DFT results

formula, symmetry, system, measured, method, remark, result
NiCu2In4, R-3m, +1% biaxial strain in the (0001) plane, -, PET-MAD-S 1.6 (machine-learned potential), -, wavenumber of the lowest-lying optical phonon at the Brillouin zone centre (negative if imaginary) 69.80 1/cm
SrLiAs, P63/mmc, -, -, r2SCAN, -, wavenumber of the lowest-lying optical phonon at the Brillouin zone centre (negative if imaginary) 91.29 1/cm
scandium aluminate, "P2_1/m, No. 11", "(100) biaxial strain, ε = +1.5%", "unstrained ScAlO3 (Pnma): volume = 9.30 Å³/atom (293 K, diffraction)", PBEsol, -, mean atomic volume 12.0 Å³/atom
LiNbO3-type zinc metagermanate, "R3c, No. 161", -, -, HSE06, doubtful: it includes the strain energy of another functional's geometry, E_form -1.61 eV per atom
KLiS, P-6m2, -, -, PBEsol, -, incompressibility 29 GPa
BaSrMgAs2, Cmc21, at 0.5 GPa, -, HISS+SOC, -, theoretical direct band gap 1.917 eV
4H-zinc sulfide, "P6_3mc, No. 186", +4.5% [1-100]/[11-20] shear strain, "unstrained ZnS (phase not stated): electronic permittivity = 5.2; unstrained ZnS (zincblende, F-43m): refractive index = 2.37 (average index)", r2SCAN, -, "wavenumber of the lowest-lying optical phonon at the Brillouin zone centre (negative if imaginary) 55.64 1/cm; relative permittivity εr (electronic contribution, averaged over directions) 5.421; directionally averaged long-wavelength refractive index 2.328"
BaIr2Ru, R3m, -, -, MVS, -, theoretical band gap 0.00 eV
CrB-type VB, Cmcm, -, -, HSE06, without LO-TO splitting, ω_max(Γ) 790 1/cm
niobium diphosphide, "Immm, No. 71", -, -, PBEsol, -, theoretical band gap 0.00 eV
Cu3AuNi2, "P4/mmm, No. 123", -, -, PBEsol, -, mean atomic volume 11.9 Å³/atom
PbTe3, P4/mmm, -, -, LDA, -, E_form -0.16 eV per atom
CuNb, "P4/mmm, No. 123", -, -, r2SCAN, without LO-TO splitting, ω_max(Γ) 234 1/cm
LiIn2SbTe2, I-4m2, -1.5% biaxial strain in the (110) plane, -, PBEsol+D3(BJ), -, elastic strain energy 2.050 meV per atom; direction-averaged in-plane stress σip (positive for tension) -0.611 GPa
BiAlSe2, "C2/c, No. 15", lattice fixed to that of AlBiS2, -, HSE06, -, theoretical band gap 0.00 eV
Pd4Ru2Sc3Zr3, "I4/mmm, No. 139", "(110) biaxial strain, ε = -0.8%", -, SevenNet-l3i5 (machine-learned potential), -, elastic strain energy 0.509 meV per atom; direction-averaged in-plane stress σip (positive for tension) -0.553 GPa
CdS, R3m, +0.75% biaxial strain in the (0001) plane, "CdS (F-43m): highest zone-centre phonon = 246 cm⁻¹ (film, 4.1 nm, 100 K, in situ resonant Raman)", PBEsol, without LO-TO splitting, ω_max(Γ) 292 1/cm
InAg2F5, "Immm, No. 71", -, -, HSE06+BSE, -, exciton binding energy (lowest direct state) 1.055 eV
AuCrLu2C, "P4/mmm, No. 123", P = 4 GPa, -, r2SCAN+rVV10, -, "near-Fermi-level density of states (DOS, window half-width ≈ 0.2 eV) 0.333 states/eV per atom; spin polarization around the Fermi energy 27.86 %"
Cu3Pd2NiP6, "R-3, No. 148", -, -, PBEsol+DMFT, -, theoretical band gap 0.00 eV
ZrPd2Au, I4/mmm, -, -, r2SCAN, -, E_form -0.76 eV per atom
SrGeSb2O8, C2/m, -, -, r2SCAN, without LO-TO splitting, ω_max(Γ) 831 1/cm
C49 titanium disilicide, -, "(100) biaxial strain, ε = -2%", unstrained TiSi2 (Fddd): volume = 14.14 Å³/atom (diffraction), PBEsol, -, mean atomic volume 13.5 Å³/atom
MgCa3N, "Pm-3m, No. 221", lattice fixed to that of Sr3MgN, -, PBEsol, -, "near-Fermi-level density of states (DOS, window half-width ≈ 0.2 eV) 0.730 states/eV per atom; direction-averaged ωp 3.175 eV; orientationally averaged ρλ figure of merit 20.11 10⁻¹⁶ Ω m²"
V2PtSi2, "P4/mbm, No. 127", -, -, r2SCAN, -, E_form -0.56 eV per atom
ScAuGe, F-43m, -, -, MS2, -, theoretical band gap 0.28 eV
Cu2CdGeSeTe3, Cm, -, -, r2SCAN, -, a 8.594 Å; unit cell dimension b 8.612 Å; lattice parameter c 7.246 Å; crystallographic density Dx 5.905 g cm⁻³; average nearest-neighbor distance 2.514 Å; conventional unit cell angle β 125.8 °
Li4TeS3, "P1, No. 1", -, -, PBEsol, -, vL (polycrystal) 4.289 km/s; transverse sound velocity vt of the polycrystalline aggregate 2.272 km/s; θD^el 281.0 K
La2NiO2, I4/mmm, -, -, HSE06, doubtful: the cell is unstable against strain in DFT, Hill shear modulus 55.06 GPa; modulus of elasticity (Hill average) 139.3 GPa; c11 198.1 GPa; c12 88.80 GPa; c13 55.77 GPa; c33 126.1 GPa
CuPtLa2, "Amm2, No. 38", "(100) biaxial strain, ε = -1.2%", -, MACE-MPA-0 (machine-learned potential), without LO-TO splitting, ω_max(Γ) 118 1/cm
tetragonal rutile tin dioxide, -, -, band gap = 3.6 eV (0 K), WC, -, theoretical band gap 0.69 eV
AgCu5Pt2, "I4/mmm, No. 139", -, -, EAM (force field), -, mean atomic volume 12.8 Å³/atom